First-principles data

When Al5InAs2P4 (P1) is calculated with MACE-MPA-0+D3(BJ) (machine-learned potential), the formation energy is -0.46 eV per atom.
When Hf3ZrO8 (P-42m) is calculated with r2SCAN, the formation energy is -3.85 eV per atom.
We ran PBEsol on AlO6Pb2Ta (No. 225) and found that its formation energy is -2.32 eV per atom.
When ordered Si0.5Ge0.5O2 (No. 186) is calculated with PBE, the formation energy is -2.04 eV per atom.
We ran r2SCAN on magnesium metastannate (No. 155) and found that its formation energy is -2.38 eV per atom.
When TaNbN2 (P-6m2) is calculated with SevenNet-0 (machine-learned potential), the formation energy is -1.01 eV per atom.
We ran PBEsol on Co3FeNi3Pt (No. 12) and found that its formation energy is -0.03 eV per atom.
We ran PET-OMat-S (machine-learned potential) on PdSe6Ta2 (No. 12) (remark: doubtful: it includes the strain energy of another functional's geometry) and found that its formation energy is -0.68 eV per atom.
We ran PBEsol on an atomically thin sheet of Ge2S4SeSn2Te3 and found that its formation energy is -0.13 eV per atom.
When BiInSb2Te6 (No. 8) is calculated with PBE+D3(BJ), the formation energy is -0.18 eV per atom.
When Pb2Se2SnTe (No. 71) is calculated with r2SCAN (remark: doubtful: it includes the strain energy of another functional's geometry), the formation energy is -0.50 eV per atom.
When BaPbN2C2S2Cl2 (Pm) is calculated with LDA, the formation energy is -0.88 eV per atom.
We ran MACE-MPA-0 (machine-learned potential) on CaBi2 (Cmcm) and found that its formation energy is -0.56 eV per atom.
We ran LDA on 3R-tungsten disulfide (No. 160) (remark: doubtful: it includes the strain energy of another functional's geometry) and found that its formation energy is -1.04 eV per atom. Experiment gives WS2 (P63/mmc) a formation enthalpy of -259.4 kJ/mol, or -0.8962 eV/atom (thermochemical tables).
We ran AM05 on an atomically thin sheet of IPZr (No. 156) (1 layer) (remark: doubtful: it includes the strain energy of another functional's geometry) and found that its formation energy is -0.89 eV per atom.
We ran SevenNet-l3i5 (machine-learned potential) on TiNbRu4Al2 (R-3m) and found that its formation energy is -0.73 eV per atom.
When Ge2NOP (No. 9) is calculated with PBEsol, the formation energy is -0.40 eV per atom.
We ran PBEsol on ordered Hf0.5Zr0.5N (No. 6) and found that its formation energy is -1.91 eV per atom.
When ordered Ga0.2Al0.8P (No. 44) is calculated with MACE-MPA-0+D3(BJ) (machine-learned potential), the formation energy is -0.55 eV per atom.
When TiW3 (No. 225) is calculated with PBEsol, the formation energy is -0.08 eV per atom.
When O4SbY (No. 13) is calculated with LDA (remark: doubtful: it includes the strain energy of another functional's geometry), the formation energy is -2.70 eV per atom.
We ran revPBE on thallium lead iodide (No. 63) (remark: doubtful: it includes the strain energy of another functional's geometry) and found that its formation energy is -0.70 eV per atom.
When S3SnSr (No. 62) is calculated with PBEsol, the formation energy is -1.18 eV per atom.
When ordered Ta0.5Nb0.5Sb (No. 44) is calculated with LDA (remark: doubtful: it includes the strain energy of another functional's geometry), the formation energy is -0.11 eV per atom.